First-principles data

intermetallic Fe₂Co in Fmmm, (010) facet, film thickness 6.0 Å by AM05 -> net magnetic moment μ 2.3 μB/atom
intermetallic Pt₃AuBi₂Sn₂ in P3m1 by PET-MAD-S 1.6 (machine-learned potential) -> average volume per atom 22 Å³/atom
intermetallic Fe₃CoPdNi in Amm2, (010) facet, film thickness 3.7 Å by DFT-PBE -> density of states within about 0.2 eV of the Fermi energy 1.050 states/eV per atom, spin polarization P close to the Fermi level -70.96 %, maximum local spin moment 2.977 μ_B
Ge₂N₄Sn in P2₁/m by DFT-r2SCAN -> enthalpy of formation 0.0 eV atom⁻¹
Bi₂GeTe₄ in R-3m by rev-vdW-DF2 -> average volume per atom 32 Å³/atom; vs expt.: volume 29.61 Å³/atom (diffraction)
In₂STe in P3m1 by r2SCAN+D3(BJ)-ATM -> Hill-averaged shear modulus GH 13.76 GPa, E_Hill 34.78 GPa, C11 64.81 GPa, C12 20.99 GPa, C13 11.11 GPa, C33 27.76 GPa
titanium niobium oxide (TiNbO₄) in Cmmm, (010) facet, film thickness 10.0 Å by DFT-r2SCAN -> workfunction 4.1 eV
silicon monophosphide, 2D form by AM05 -> ionisation energy 5.7 eV
Ga4AlP2As3 in I-4m2, (100) surface, 3.9 Å film by DFT (LDA) -> E_vac − E_CBM 3.9 eV
Cd2SnSe3 in P-3m1, Li substituting for Sn, 1 in 4 by DFT-PBE -> density of states within about 0.4 eV of the Fermi energy 0.162 states/eV per atom
MoReS4 in P-1, P substituting for S (site 3 of 4), 1 in 16 by PET-OMat-S (machine-learned potential) (remark: doubtful: it includes the strain energy of another functional's geometry) -> substitution energy E_sub 0.4 eV
Ge₂S₅Sc₂, 2D form by DFT-PBEsol -> ionisation energy 5.9 eV